DFT results

| formula | space group | case | functional | result | measured |
|---|---|---|---|---|---|
| half-Heusler MgAuSn | - | uniaxial strain ε = +2.4% along [110] | GGA-PBEsol | density 8.459 g/cm³; mean distance to the nearest neighbour 2.773 Å; shortest distance from Sn to its first shell of neighbours 2.776 Å; longest distance from Sn to its first shell of neighbours 2.802 Å; mean transverse strain -0.715 % | - |
| CdMg4S3Se2 | R3m | - | r²SCAN | density 3.129 g/cm³; mean distance to the nearest neighbour 2.481 Å; lattice constant a 4.122 Å; lattice constant c 50.16 Å; mean distance from the Mg site to its 4 nearest neighbours 2.508 Å | - |
| MgSnO₃ | P4mm, tetragonal | - | PBE+D3(BJ) | density 4.563 g/cm³; mean distance to the nearest neighbour 2.015 Å; lattice constant a 3.735 Å; lattice constant c 4.983 Å; mean distance from the Sn site to its 5 nearest neighbours 2.030 Å | - |
| Al4Sb3As | P-43m | - | GGA-PBEsol | density 4.139 g/cm³; mean distance to the nearest neighbour 2.564 Å; lattice constant a 6.036 Å; mean distance from the Sb site to its 4 nearest neighbours 2.649 Å | - |
| MgZnPt₆O₈ | Pm3̄, cubic | - | GGA-PBE | density 11.94 g/cm³; mean distance to the nearest neighbour 2.110 Å; lattice constant a 5.779 Å; mean distance from the Zn site to its 8 nearest neighbours 2.712 Å | - |
| ordered Ge₀.₁₂₅Si₀.₈₇₅C | Cm, monoclinic | - | r²SCAN | density 3.606 g/cm³; mean distance to the nearest neighbour 1.887 Å; lattice constant a 20.97 Å; lattice constant b 3.096 Å; lattice constant c 5.361 Å; β of the conventional cell 104.8 ° | - |
| B₃BiAsSb | P3m1, trigonal | - | GGA-PBEsol | density 7.037 g/cm³; mean distance to the nearest neighbour 2.176 Å; lattice constant a 3.652 Å; lattice constant c 8.953 Å; mean distance from the Bi site to its 4 nearest neighbours 2.300 Å | - |
| La₂MoFePb₂ | P4̄m2, tetragonal | - | GGA-PBE | density 8.783 g/cm³; mean distance to the nearest neighbour 2.955 Å; lattice constant a 4.652 Å; lattice constant c 7.375 Å; mean distance from the Pb site to its 4 nearest neighbours 2.834 Å | - |
| PbGe₃ | P3m1, trigonal | - | GGA-PBE | density 6.239 g/cm³; mean distance to the nearest neighbour 2.576 Å; lattice constant a 4.279 Å; lattice constant c 7.136 Å; mean distance from the Pb site to its 4 nearest neighbours 2.717 Å | - |
| half-Heusler MgCuBi | F-43m | +2.25% biaxial strain in the (110) plane | GGA-PBEsol | density 7.546 g/cm³; mean distance to the nearest neighbour 2.746 Å; shortest distance from Bi to its first shell of neighbours 2.745 Å; longest distance from Bi to its first shell of neighbours 2.793 Å; strain normal to the (110) plane -1.738 % | - |
| face-centered cubic La | - | - | GGA-PBEsol | density 6.891 g/cm³; mean distance to the nearest neighbour 3.617 Å; lattice constant a 5.116 Å; shortest distance from La to another atom 3.617 Å | density = 6.17 g/cm³ (β (cubic)), a = 5.3 Å (fcc, 293 K) |
| CoRh | P-6m2 | - | GGA-PBE | density 10.47 g/cm³; mean distance to the nearest neighbour 2.600 Å; lattice constant a 2.658 Å; lattice constant c 4.197 Å; mean distance from the Rh site to its 12 nearest neighbours 2.629 Å | - |
| Ba₂PbSnO₆ | Fm3̄m, cubic | - | GGA-PBEsol | density 7.784 g/cm³; mean distance to the nearest neighbour 2.248 Å; lattice constant a 8.408 Å; mean distance from the Pb site to its 6 nearest neighbours 2.149 Å | - |
| HfNb₅N₆ | P6̄m2, hexagonal | - | GGA-PBEsol | density 9.547 g/cm³; mean distance to the nearest neighbour 2.191 Å; lattice constant a 2.976 Å; lattice constant c 16.49 Å; mean distance from the Nb site to its 6 nearest neighbours 2.193 Å | - |
| PdNi₃Si₄ | Pm, monoclinic | - | GGA-PBEsol | density 6.546 g/cm³; mean distance to the nearest neighbour 2.297 Å; lattice constant a 5.241 Å; lattice constant b 3.359 Å; lattice constant c 5.689 Å; β of the conventional cell 90.28 ° | - |
| BaSrZrNbO6 | F-43m | - | r²SCAN | density 5.981 g/cm³; mean distance to the nearest neighbour 2.209 Å; lattice constant a 8.247 Å; mean distance from the Nb site to its 6 nearest neighbours 2.023 Å | - |
| Hf₂N | P4₂/mnm, tetragonal | - | GGA-PBEsol | density 13.55 g/cm³; mean distance to the nearest neighbour 2.216 Å; lattice constant a 5.304 Å; lattice constant c 3.232 Å; mean distance from the Hf site to its 3 nearest neighbours 2.224 Å | - |
| Sc₂B₃N₅ | R3m, rhombohedral | - | GGA-PBEsol | density 3.632 g/cm³; mean distance to the nearest neighbour 1.679 Å; lattice constant a 2.861 Å; lattice constant c 37.21 Å; mean distance from the Sc site to its 4 nearest neighbours 1.991 Å | - |
| antiperovskite Sc₃AlC | - | - | GGA-PBEsol | density 3.238 g/cm³; mean distance to the nearest neighbour 2.419 Å; lattice constant a 4.467 Å; mean distance from the Sc site to its 2 nearest neighbours 2.234 Å | a = 4.48 Å (powder) |
| Li₂CO₃ | P6₃/m, hexagonal | - | GGA-PBE | density 2.200 g/cm³; mean distance to the nearest neighbour 1.547 Å; lattice constant a 4.822 Å; lattice constant c 5.541 Å; mean distance from the Li site to its first shell of neighbours 2.296 Å | Li2CO3 (C2/c): density = 2.11 g/cm³ (273 K) |
| MgCuO2 | P-6m2 | P3m1 order with 50% unlike pairs | GGA-PBEsol | density 4.612 g/cm³; mean distance to the nearest neighbour 2.007 Å | - |
| Na₂LiInP₂ | P4̄m2, tetragonal | - | GGA-PBE | density 3.032 g/cm³; mean distance to the nearest neighbour 2.734 Å; lattice constant a 4.214 Å; lattice constant c 7.082 Å; mean distance from the Li site to its 12 nearest neighbours 2.977 Å | - |
| CdO | Fm3̄m, cubic | - | r²SCAN | density 8.088 g/cm³; mean distance to the nearest neighbour 2.362 Å; lattice constant a 4.724 Å; mean distance from the Cd site to its 6 nearest neighbours 2.362 Å | density = 8.2 g/cm³ (rock-salt), a = 4.695 Å (cubic) |
| Mg₂InGaO₅ | P6₃/mmc, hexagonal | - | GGA-PBE | density 4.758 g/cm³; mean distance to the nearest neighbour 1.996 Å; lattice constant a 3.376 Å; lattice constant c 22.15 Å; mean distance from the Mg site to its 4 nearest neighbours 2.006 Å | - |
| Zr3Co3GeSi2 | P-6 | - | DFT-LDA | density 7.522 g/cm³; mean distance to the nearest neighbour 2.490 Å; lattice constant a 6.245 Å; lattice constant c 3.786 Å; mean distance from the Zr site to its 15 nearest neighbours 2.920 Å | - |
| MoVN₂ | Pmm2, orthorhombic | - | GGA-PBE | density 7.715 g/cm³; mean distance to the nearest neighbour 2.112 Å; lattice constant a 2.742 Å; lattice constant b 2.820 Å; lattice constant c 4.867 Å; mean distance from the Mo site to its 6 nearest neighbours 2.149 Å | - |
| ordered Mo₀.₇₅W₀.₂₅S₂ | Imm2, orthorhombic | - | r2SCAN+rVV10 | density 5.575 g/cm³; mean distance to the nearest neighbour 2.404 Å; lattice constant a 3.174 Å; lattice constant b 24.85 Å; lattice constant c 5.499 Å; mean distance from the S site to its 3 nearest neighbours 2.405 Å | - |
| In₂AlAs₃ | Imm2, orthorhombic | - | GGA-PBEsol | density 5.082 g/cm³; mean distance to the nearest neighbour 2.514 Å; lattice constant a 4.205 Å; lattice constant b 12.60 Å; lattice constant c 5.938 Å; mean distance from the As site to its 4 nearest neighbours 2.575 Å | - |
| ordered NbGe₀.₅Sn₀.₅ | P6̄m2, hexagonal | - | GGA-PBEsol | density 6.159 g/cm³; mean distance to the nearest neighbour 2.547 Å; lattice constant a 4.311 Å; lattice constant c 12.63 Å; mean distance from the Nb site to its 4 nearest neighbours 2.587 Å | - |
| KLaHfZrO₆ | F4̄3m, cubic | - | GGA-PBEsol | density 6.533 g/cm³; mean distance to the nearest neighbour 2.216 Å; lattice constant a 8.207 Å; mean distance from the Zr site to its 6 nearest neighbours 2.061 Å | - |
| KTaO₃ | Cmcm, orthorhombic | - | GGA-PBE | density 4.340 g/cm³; mean distance to the nearest neighbour 2.040 Å; lattice constant a 7.805 Å; lattice constant b 9.054 Å; lattice constant c 5.805 Å; mean distance from the K site to its 4 nearest neighbours 2.627 Å | KTaO3 (cubic perovskite, Pm-3m): density = 7.022 g/cm³ (calculated from crystal structure) |
| SiSn | P3m1 | - | GGA-PBEsol | density 4.556 g/cm³; mean distance to the nearest neighbour 2.534 Å; lattice constant a 4.199 Å; lattice constant c 21.02 Å; mean distance from the Sn site to its 4 nearest neighbours 2.676 Å | - |